PBE predicts that NaAlGa (P4/nmm, no. 129) (in the unit cell of NaAlSi) has a DOS within ~0.2 eV of EF of 0.381 states/eV per atom.

LDA gives tetragonal diplatinum silicide a DOS within ~0.2 eV of EF of 0.244 states/eV per atom and a mean Fermi velocity ⟨vF⟩ of 10.69 10⁵ m/s.

LDA predicts that nickeline (nickel arsenide) (-2% equibiaxial strain in (0001)) has a DOS within ~0.2 eV of EF of 0.492 states/eV per atom, an energy relative to the unstrained structure of 9.021 meV atom⁻¹ and an average in-plane stress (tensile positive) of -5.434 GPa.

PBEsol gives InGaSb2N4 (I-4, no. 82) (in the unit cell of InGaAl2N4) a DOS within ~0.2 eV of EF of 0.421 states/eV per atom.

PBEsol predicts that α-TiAu has a DOS within ~0.2 eV of EF of 0.523 states/eV per atom, a mean Fermi velocity ⟨vF⟩ of 4.248 10⁵ m/s, a Voigt–Reuss–Hill shear modulus of 71.66 GPa, a VRH Young's modulus of 187.4 GPa, a C11 of 209.1 GPa and a C12 of 140.5 GPa.

MS2 gives PdCd (P4/mmm) a DOS within ~0.2 eV of EF of 0.251 states/eV per atom and a mean Fermi velocity ⟨vF⟩ of 10.41 10⁵ m/s.

AM05 predicts that NbMoCSi (P3m1, no. 156) has a DOS within ~0.2 eV of EF of 0.685 states/eV per atom, a mean Fermi velocity ⟨vF⟩ of 2.780 10⁵ m/s, a ħω_p (directional average) of 3.668 eV, a bare in-plane plasma frequency ωp,ab of 3.594 eV, a c-axis unscreened plasma energy of 3.811 eV and a ρ × λ (directional average) of 11.93 10⁻¹⁶ Ω m².

PBE gives alpha-scandium a DOS within ~0.2 eV of EF of 2.004 states/eV per atom and a mean Fermi velocity ⟨vF⟩ of 2.340 10⁵ m/s.

LDA predicts that Nb3ZrN4 (P-6m2, no. 187) has a DOS within ~0.2 eV of EF of 0.214 states/eV per atom.

PBEsol predicts that MnP-type platinum silicide has a DOS within ~0.2 eV of EF of 0.231 states/eV per atom.

WC gives NaCl-type lanthanum monosulfide (biaxially strained by +2% in the (001) plane, cell otherwise fixed) a DOS within ~0.2 eV of EF of 0.590 states/eV per atom and a mean Fermi velocity ⟨vF⟩ of 6.725 10⁵ m/s.

PBEsol predicts that zeta′-Au5Sn (+2.4% strain applied along the [0001] axis) has a DOS within ~0.2 eV of EF of 0.242 states/eV per atom, a ħω_p (directional average) of 5.859 eV, a bare in-plane plasma frequency ωp,ab of 6.331 eV, a c-axis unscreened plasma energy of 4.777 eV, a ρ × λ (directional average) of 14.21 10⁻¹⁶ Ω m² and a (ρλ)_ab of 12.02 10⁻¹⁶ Ω m².

r2SCAN gives TiWN (P3m1) a DOS within ~0.2 eV of EF of 0.416 states/eV per atom and a mean Fermi velocity ⟨vF⟩ of 5.468 10⁵ m/s.

r2SCAN predicts that TaTiMo (P3m1, no. 156) (in the unit cell of TaWMo) has a DOS within ~0.2 eV of EF of 1.018 states/eV per atom, a ħω_p (directional average) of 5.054 eV, a bare in-plane plasma frequency ωp,ab of 4.713 eV, a c-axis unscreened plasma energy of 5.676 eV, a ρ × λ (directional average) of 8.352 10⁻¹⁶ Ω m² and a (ρλ)_ab of 9.453 10⁻¹⁶ Ω m².

r2SCAN gives hcp Sr (P63/mmc) a DOS within ~0.2 eV of EF of 1.266 states/eV per atom, a mean Fermi velocity ⟨vF⟩ of 3.392 10⁵ m/s, a ħω_p (directional average) of 2.876 eV, a bare in-plane plasma frequency ωp,ab of 2.562 eV, a c-axis unscreened plasma energy of 3.419 eV and a ρ × λ (directional average) of 28.29 10⁻¹⁶ Ω m².

PBEsol gives face-centered cubic elemental silver (remark: doubtful) a DOS within ~0.2 eV of EF of 0.264 states/eV per atom.

LDA gives Pt2Al3 (P-3m1) (+1% uniaxial strain along [0001], other dimensions held) a DOS within ~0.2 eV of EF of 0.172 states/eV per atom.

r2SCAN+rVV10 gives yttrium hexaboride (Pm-3m, no. 221) a DOS within ~0.2 eV of EF of 0.116 states/eV per atom.

PBEsol predicts that B1 titanium monocarbide ([110], [001] shear strain component = +1.12%) has a DOS within ~0.2 eV of EF of 0.150 states/eV per atom, a mean Fermi velocity ⟨vF⟩ of 5.504 10⁵ m/s, a ħω_p (directional average) of 3.583 eV, a ρ × λ (directional average) of 23.62 10⁻¹⁶ Ω m², an energy relative to the unstrained structure of 0.651 meV atom⁻¹ and a shear stress τ of 1.890 GPa.

WC gives hexagonal titanium diboride (-1% equibiaxial strain in (0001)) a DOS within ~0.2 eV of EF of 0.129 states/eV per atom.

PBEsol gives YZnPb (F-43m, no. 216) a DOS within ~0.2 eV of EF of 0.606 states/eV per atom, a mean Fermi velocity ⟨vF⟩ of 5.697 10⁵ m/s, a Voigt–Reuss–Hill shear modulus of 16.37 GPa, a VRH Young's modulus of 44.86 GPa, a C11 of 92.85 GPa and a C12 of 40.09 GPa.

PBEsol gives PbBe2P2 (P-3m1, no. 164) a DOS within ~0.2 eV of EF of 0.187 states/eV per atom.

PBE gives rocksalt tantalum monocarbide (8 GPa) a DOS within ~0.2 eV of EF of 0.307 states/eV per atom and a mean Fermi velocity ⟨vF⟩ of 9.856 10⁵ m/s.

PBE gives AuCuAl2 (P3m1, no. 156) (remark: doubtful) a DOS within ~0.2 eV of EF of 0.272 states/eV per atom.

RPBE predicts that Pt3Ir (P-6m2) has a DOS within ~0.2 eV of EF of 1.891 states/eV per atom and a mean Fermi velocity ⟨vF⟩ of 2.907 10⁵ m/s.

When CoAl (Pm-3m) at ambient pressure is measured, the Young's modulus is 300 GPa. PBEsol gives B2 cobalt aluminide (Pm-3m, no. 221) (12 GPa) a DOS within ~0.2 eV of EF of 0.355 states/eV per atom, a mean Fermi velocity ⟨vF⟩ of 3.141 10⁵ m/s, a Voigt–Reuss–Hill shear modulus of 141.7 GPa, a VRH Young's modulus of 356.3 GPa, a C11 of 374.7 GPa and a C12 of 179.9 GPa.

r2SCAN gives beta′-AuZn (ε = +1% along [111], all other strain components zero) a DOS within ~0.2 eV of EF of 0.224 states/eV per atom, a mean Fermi velocity ⟨vF⟩ of 15.87 10⁵ m/s, a ħω_p (directional average) of 9.715 eV, a bare in-plane plasma frequency ωp,ab of 9.701 eV, a c-axis unscreened plasma energy of 9.743 eV and a ρ × λ (directional average) of 8.171 10⁻¹⁶ Ω m².

PBEsol+D3(BJ) gives NiAs-type lanthanum monoiodide a DOS within ~0.2 eV of EF of 0.551 states/eV per atom and a mean Fermi velocity ⟨vF⟩ of 3.603 10⁵ m/s.

r2SCAN gives Cu3Au-type HfRh3 a DOS within ~0.2 eV of EF of 0.790 states/eV per atom, a mean Fermi velocity ⟨vF⟩ of 4.702 10⁵ m/s, a ħω_p (directional average) of 6.125 eV and a ρ × λ (directional average) of 7.522 10⁻¹⁶ Ω m².

RPBE predicts that B1 scandium monosulfide (+3% equibiaxial strain in (111)) has a DOS within ~0.2 eV of EF of 0.571 states/eV per atom, a mean Fermi velocity ⟨vF⟩ of 6.645 10⁵ m/s, a ħω_p (directional average) of 6.079 eV, a bare in-plane plasma frequency ωp,ab of 6.066 eV, a c-axis unscreened plasma energy of 6.103 eV and a ρ × λ (directional average) of 9.420 10⁻¹⁶ Ω m².

PBEsol gives ruthenium aluminide (P-6m2, no. 187) a DOS within ~0.2 eV of EF of 0.554 states/eV per atom, a mean Fermi velocity ⟨vF⟩ of 6.027 10⁵ m/s, a ħω_p (directional average) of 7.240 eV, a bare in-plane plasma frequency ωp,ab of 5.198 eV, a c-axis unscreened plasma energy of 10.16 eV and a ρ × λ (directional average) of 7.843 10⁻¹⁶ Ω m².

In experiments on ScB2 (P6/mmm) at ambient pressure, the Young's modulus is 480 GPa (experiment quoted from Levchenko et al.). PBEsol gives AlB2-type ScB2 (P6/mmm) (at 10 GPa) a DOS within ~0.2 eV of EF of 0.298 states/eV per atom, a mean Fermi velocity ⟨vF⟩ of 6.203 10⁵ m/s, a Voigt–Reuss–Hill shear modulus of 224.7 GPa, a VRH Young's modulus of 512.6 GPa, a C11 of 575.9 GPa and a C12 of 69.96 GPa.